{"formula": "Rb2Ca(SeO3)2", "sg": "R-3m", "xc": "DD-r²SCANH with spin-orbit coupling", "calculated VBM–CBM gap [eV]": 7.72}
{"formula": "NiPd3", "sg": "I4/mmm", "xc": "PBE", "cell volume per atom [Å3/atom]": 14.4}
{"formula": "Cs₃CuF₆", "sg": "Fm3̄m", "xc": "PBE", "signed distance to the hull of all other phases (positive above) [meV/atom]": 2}
{"formula": "Na₂SrSe₂", "sg": "P3̄m1", "xc": "G0W0 with the Wannier-Mott model (from r²SCAN)", "G0W0-BSE energy of the first direct exciton [eV]": 4.14}
{"formula": "zirconium triiodide (ZrI₃)", "sg": "Pmmn", "xc": "HSE06", "calculated lowest direct bandgap [eV]": 1.02}
{"formula": "potassium hexachlorohafnate (K₂HfCl₆)", "sg": "R3̄", "xc": "r2SCAN", "cell volume per atom [Å3/atom]": 28.4}
{"formula": "NaLiCo2N2", "sg": "P-4m2", "xc": "r2SCAN", "maximum magnetic moment on an individual atom [μ_B]": 1.72, "net magnetization [T]": 0.00, "Fermi-level spin polarization magnitude [%]": 0.0, "energetic preference for ferromagnetism over the lowest-lying alternative ordering [meV per magnetic atom]": -228}
{"formula": "BiMnO₄", "sg": "I4₁/amd", "xc": "r2SCAN", "maximum magnetic moment on an individual atom [μ_B]": 1.43, "net magnetization [T]": 0.00, "energetic preference for ferromagnetism over the lowest-lying alternative ordering [meV per magnetic atom]": -7}
{"formula": "Na₂U₃F₁₂", "sg": "P3", "xc": "PBEsol", "remark": "the magnetic order is undecided", "maximum magnetic moment on an individual atom [μ_B]": 2.22, "net magnetization [T]": 0.39, "Fermi-level spin polarization magnitude [%]": 100, "energetic preference for ferromagnetism over the lowest-lying alternative ordering [meV per magnetic atom]": 1}
{"formula": "NiAs-type palladium monotelluride", "xc": "PBE", "cell volume per atom [Å3/atom]": 22.1, "experimental value": "volume = 21.17 Å³/atom (diffraction)"}
{"formula": "Ba₂SrWO₆", "sg": "Fm3̄m", "xc": "r2SCAN", "G-modulus [GPa]": 46, "Young's modulus [GPa]": 121}
{"formula": "KNaO", "sg": "P1̄", "xc": "r2SCAN", "magnetization M [μB per atom]": 0.00}
{"formula": "Be₅W₂N₆", "sg": "P3m1", "xc": "PBE", "crystal density [g cm⁻³]": 7.77, "cohesion energy [eV/atom]": 6.02}
{"formula": "BaSiB₂O₆", "sg": "P2₁/c", "xc": "G0W0 with spin-orbit coupling", "calculated VBM–CBM gap [eV]": 8.36}
{"formula": "LiMgP", "sg": "P4̄3m", "xc": "HSEsol", "cell volume per atom [Å3/atom]": 17.9}
{"formula": "thallium iodide (TlI)", "sg": "F4̄3m", "xc": "r²SCAN+rVV10", "crystal density [g cm⁻³]": 4.65, "signed distance to the hull of all other phases (positive above) [meV/atom]": 229, "cohesion energy [eV/atom]": 2.40, "experimental value": "TlI (Cmcm): density = 7.1 g/cm³ (298 K), cohesive energy = 425 kJ/mol (heats of formation)"}
{"formula": "MgCuSi", "sg": "Pnma", "xc": "r2SCAN", "crystal density [g cm⁻³]": 4.24, "signed distance to the hull of all other phases (positive above) [meV/atom]": 46, "cohesion energy [eV/atom]": 3.57, "DOS at EF [per eV per atom]": 0.31}
{"formula": "K4Ni3O6", "sg": "C2/m", "xc": "r2SCAN", "cell volume per atom [Å3/atom]": 16.2}
{"formula": "Mg₅Co₂O₇", "sg": "C2/m", "xc": "r²SCAN+U", "maximum magnetic moment on an individual atom [μ_B]": 2.59, "net magnetization [T]": 0.00, "energetic preference for ferromagnetism over the lowest-lying alternative ordering [meV per magnetic atom]": -48}
{"formula": "Sr₂Ni₂O₃F₂", "sg": "Fmmm", "xc": "r2SCAN", "maximum magnetic moment on an individual atom [μ_B]": 1.34, "net magnetization [T]": 0.00, "energetic preference for ferromagnetism over the lowest-lying alternative ordering [meV per magnetic atom]": -240}
{"formula": "CsLi₂Ba₂MgF₉", "sg": "P6₃/mmc", "case": "compare: mixture", "xc": "PBEsol against the same mixture", "PBEsol energy relative to the mixture of competing phases [meV/atom]": 24}
{"formula": "LiOsF₆", "sg": "R3̄", "xc": "r2SCAN", "cell volume per atom [Å3/atom]": 12.5}
{"formula": "CsMo3S3", "sg": "P63/m", "xc": "r2SCAN", "cell volume per atom [Å3/atom]": 24.3}
{"formula": "Li₉Fe₅O₁₄", "sg": "P1̄", "case": "double counting: following, kelvin: 600", "xc": "PBEsol+DMFT at 600 K", "magnetic-ion contribution to the states at the poorer edge of that gap [%]": 18}
{"formula": "chalcopyrite CdSnAs2", "sg": "I-42d", "xc": "r²SCAN+rVV10", "G-modulus [GPa]": 25, "Young's modulus [GPa]": 66, "experimental value": "Young's modulus = 75.3 GPa"}
{"formula": "RbB(OH)₄", "sg": "I4̄", "xc": "DD-r²SCANH with spin-orbit coupling", "calculated VBM–CBM gap [eV]": 10.11}
{"formula": "InCrF₅", "sg": "P1̄", "xc": "r²SCAN+U+rVV10", "E_form [eV/atom]": -2.73}
{"formula": "Li₂VTe₂O₉", "sg": "P1̄", "xc": "r²SCAN+U", "calculated lowest direct bandgap [eV]": 1.56}
{"formula": "vanadium(III) oxybromide (VOBr)", "sg": "R3̄", "xc": "PBE", "maximum magnetic moment on an individual atom [μ_B]": 1.46, "net magnetization [T]": 0.39, "energetic preference for ferromagnetism over the lowest-lying alternative ordering [meV per magnetic atom]": 61}
{"formula": "barium titanate (BaTiO₃)", "sg": "I4̄3m", "xc": "HSE06", "calculated lowest direct bandgap [eV]": 3.71, "experimental value": "BaTiO3 (tetragonal, P4mm): smallest direct gap = 3.13 eV (single crystal, 298 K, from k^2 extrapolation, optical absorption edge)"}
{"formula": "YPaSe4", "sg": "P2/m", "xc": "r²SCAN+rVV10", "magnetization M [μB per atom]": 0.00}
{"formula": "Rh₂Pd₃In₆", "sg": "P4/mmm", "xc": "PBE", "bulk modulus B [GPa]": 111}